Computed values

La$_{8}$Ni$_{3}$MnO$_{17}$ (C2) was studied in PBE+U, where its cell volume per atom equals 13.6 Å3/atom.

simple cubic Bi was studied in r²SCAN, where its cell volume per atom equals 34.5 Å3/atom. Experiment gives Bi (R-3m) a volume of 35.38 Å³/atom (diffraction).

RbAsF$_{6}$ (R-3) (under 6 GPa) was studied in GGA-PBE, where its cell volume per atom equals 13.9 Å3/atom.

Within GGA-PBE, Sr$_{3}$HfTi$_{2}$O$_{9}$ (P4/mmm) (under 4 GPa) is found to have a cell volume per atom of 12.7 Å3/atom.

HgBrI (P-4m2) was studied in SevenNet-l3i5+D3(BJ) (machine-learned potential), where its cell volume per atom equals 37.5 Å3/atom.

Within WC, BaPbTi$_{2}$O$_{6}$ (P4/mmm) is found to have a cell volume per atom of 12.3 Å3/atom.

Within MACE-MPA-0 (machine-learned potential), Ti2MoN3 (Immm) (at 12 GPa) is found to have a cell volume per atom of 9.3 Å3/atom.

MgIn$_{3}$ (P4/mmm) (P4/mmm before relaxation) was studied in SevenNet-l3i5 (machine-learned potential), where its cell volume per atom equals 25.6 Å3/atom.

Within PET-MAD-S 1.6+D3(BJ) (machine-learned potential), PbHfN$_{2}$ (P3m1) is found to have a cell volume per atom of 19.2 Å3/atom.

Within MACE-MPA-0 (machine-learned potential), NiSc (Pm-3m) (+1.5% biaxial strain in the (001) plane) is found to have a cell volume per atom of 16.3 Å3/atom. When unstrained NiSc (Pm-3m) is measured, the volume is 15.94 Å³/atom (diffraction).

Within GGA-PBE, Ga$_{3}$PAs$_{2}$ (Imm2) is found to have a cell volume per atom of 22.7 Å3/atom.

ordered W$_{0.4}$Mo$_{0.6}$ (C2/m) (-1.5% [100] uniaxial strain) was studied in EAM (force field), where its cell volume per atom equals 15.7 Å3/atom.

GeZrO$_{4}$ (P-4m2) was studied in rigid-ion Morse (force field), where its cell volume per atom equals 10.9 Å3/atom. In experiments on GeZrO4 (I41/a), the volume is 10.41 Å³/atom (diffraction).

RuFe$_{2}$Pt (P4/mmm) (-1.6% [110] uniaxial strain) was studied in GGA-PBEsol, where its cell volume per atom equals 12.6 Å3/atom.

Within r²SCAN, LaPd2Ge2 (I4/mmm) (-4.5% uniaxial strain along [001]) is found to have a cell volume per atom of 19.3 Å3/atom.

Within MACE-MPA-0 (machine-learned potential), ordered SnS$_{1.25}$Se$_{0.75}$ (Cm) is found to have a cell volume per atom of 25.3 Å3/atom.